As3 Pr4 (No. 220); r²SCAN; ΔHf -1.48 eV/atom
Sc1 Te6 Tm3 (No. 12); r²SCAN (remark: 4f moments left out); net magnetic moment μ 0.00 μB/atom
rhombohedral yttrium oxychloride; r²SCAN; maximum phonon frequency ω_max at the Gamma point (no NAC) 515 cm-1; frequency of the most intense Raman mode in the 120–400 cm⁻¹ range 164 cm-1; dS/dΩ of the strongest Raman line within 120–400 cm⁻¹ 145.4 10⁻⁹ per cm and steradian; combined scattering efficiency of all Raman peaks from 120 to 400 cm⁻¹ (longitudinal optical phonons omitted) 193.5 10⁻⁹ per cm and steradian; integrated intensity of the strongest Raman peak between 120 and 400 cm⁻¹ relative to the whole spectrum 45 %
F1 O2 Rb1 Se1 (No. 7); GLLB-SC; calculated minimum direct gap minus fundamental gap from GLLB-SC 0.00 eV
Ba1 Cu2 La1 Sb2 (No. 187); r²SCAN; ΔHf -0.89 eV/atom
KSnSb (R3m); r2SCAN+rVV10; cell volume per atom 36.1 Å^3/atom [lab value: KSnSb (P63mc): volume = 35.89 Å³/atom (diffraction)]
Al2 F15 Lu3 (No. 13); r²SCAN; cell volume per atom 15.9 Å^3/atom
O4 Se1 Te1 (No. 9); HSE06; calculated band gap Eg 4.73 eV
Ca3 H7 Pd2 (No. 139); PBEsol; ΔHf -0.61 eV/atom
LiIn2Se3I (Cm); r²SCAN; high-frequency dielectric constant ε∞ 5.48
LiSr2IrH6 (Fm-3m); r²SCAN; mass density 5.44 g/cc; energy relative to the most stable decomposition products 117 meV/atom; atomization energy per atom 3.17 eV/atom; N(EF) 0.32 per eV per atom
Al5 B4 Mo4 Ni3 (No. 47); r²SCAN; cell volume per atom 11.5 Å^3/atom
Ga9As7S2Cl2 (Imm2), temperature: 300, bands: hse06, carriers: electrons, doping: 19; strained cells' levels (r2SCAN, without spin-orbit coupling); electron deformation potential 4.4 eV
N1 Sn1 Zr2 (No. 194); r2SCAN+rVV10; cell volume per atom 17.1 Å^3/atom
ordered LiMg₀.₅Zn₀.₅ (No. 216); PBEsol; cell volume per atom 16.9 Å^3/atom
Y2InGe2 (P4/mbm); r²SCAN; spectral bandwidth of optical hyperbolicity 0.00 eV; C* value in CIELAB colour space 6; CIE L* 77; CIELAB a* 6; minimum plasma energy over polarizations 3.43 eV; plasmonic quality factor −ε1/ε2 at 300 nm 0.41
Cu4 K1 S3 (No. 123); r2SCAN+rVV10; energy width ΔE of the transparent range above the lowest plasmon resonance 0.24 eV; spectral bandwidth of optical hyperbolicity 0.00 eV; C* value in CIELAB colour space 7; CIE L* 51; CIELAB a* -7; yellowness (b*) 2
Br2 Ca3 Ge1 (No. 71); r2SCAN+rVV10 (remark: without LO-TO splitting); ω_max(Γ) 205 cm-1
K2 O3 Th1 (No. 15); r²SCAN; cell volume per atom 18.6 Å^3/atom
Cu1 S2 Sc1 (No. 156); r²SCAN; mass density 3.95 g/cc; energy relative to the most stable decomposition products -32 meV/atom
Be1 O6 Si2 Zn1 (No. 148); r2SCAN+rVV10 (remark: without LO-TO splitting); ω_max(Γ) 1125 cm-1
Ba2 Hg1 P2 (No. 127); r²SCAN; mass density 5.96 g/cc; atomization energy per atom 3.26 eV/atom; N(EF) 0.404 per eV per atom
K2 Nb1 O6 Sb1 (No. 225); r²SCAN; static εr 22.7
Cu1 La2 (No. 12); PBEsol; mass density 6.77 g/cc; N(EF) 1.22 per eV per atom
lanthanum oxysulfide (No. 38); r2SCAN with independent particles and G0W0's gap, at long wavelengths; static birefringence Δn (IPA) 0.063; index of refraction n(λ → ∞) at the independent-particle level 2.07 [lab value: La2O2S (hexagonal, P-3m1): refractive index = 2.2 (single crystal)]
LiZrRuRh (F-43m); r2SCAN+rVV10; ΔHf -0.36 eV/atom
Sc1 Sn3 (No. 63); r2SCAN, from the optical spectrum; Drude plasma frequency 4.70 eV
Ti1 Zn7 (No. 225); r²SCAN; cell volume per atom 14.6 Å^3/atom
I2 K1 O4 Sb3 (No. 1); HSE06; calculated band gap Eg 2.86 eV
Br1 F8 N1 (No. 8); BSE on r2SCAN; X-ray linear dichroism (XLD) at the nitrogen K edge 19.167 Mb; Bethe-Salpeter exciton binding energy Eb of the first N 1s absorption peak 5.4 eV
Zn3WN4 (P-43m); LDA; mass density 7.80 g/cc
Pb1 S2 Sn1 (No. 160); r2SCAN+rVV10; electron DOS mass 0.57 m0; lightest principal electron mass 0.15 m0; maximum directional electron effective mass 0.21 m0; energy separation to the next conduction band at the CBM 1.42 eV; m*_DOS,h 0.31 m0; hole effective mass in the lightest direction 0.12 m0